Calculated properties

DFT-PBEsol predicts that B2 CoAl in Pm-3m has a bulk modulus of 194 GPa. When CoAl (Pm-3m) is measured, the bulk modulus is 162 GPa. PET-OMAD-S (machine-learned potential) gives WZ InP a bulk modulus of 64 GPa. As measured, InP (F-43m) has a bulk modulus of 71 GPa (from measured elastic constants). SevenNet-l3i5 (machine-learned potential) gives rhombohedral AlFeLa2O6 in R-3, #148 a bulk modulus of 143 GPa. LAK gives rock-salt SbSn in Fm-3m, #225 a bulk modulus of 44 GPa. GFN1-xTB (tight binding) predicts that InGa3N4 in P3m1 has a bulk modulus of 93 GPa. PET-OMat-S (machine-learned potential) predicts that orthorhombic B3CoNi2 in Cmcm, #63 has a bulk modulus of 270 GPa. SevenNet-0 (machine-learned potential) gives tetragonal FeO6Sr2Ta in P4/mmm, #123 a bulk modulus of 147 GPa. DFT-PBEsol gives trigonal C6GeSi5 in P3m1, #156 (at the lattice parameters of SnSi5C6) a bulk modulus of 171 GPa. DFT (LDA) gives monoclinic Li2O3Se in Cc, #9 a bulk modulus of 60 GPa. PET-OMAD-S (machine-learned potential) gives Nb5Sn3 in I4/mcm a bulk modulus of 157 GPa. MACE-MPA-0 (machine-learned potential) predicts that rhombohedral AsH6Na3O7 in R3, #146 has a bulk modulus of 41 GPa. MACE-MPA-0 (machine-learned potential) predicts that trigonal C3Ge7Sn2 in P3m1, #156 has a bulk modulus of 55 GPa.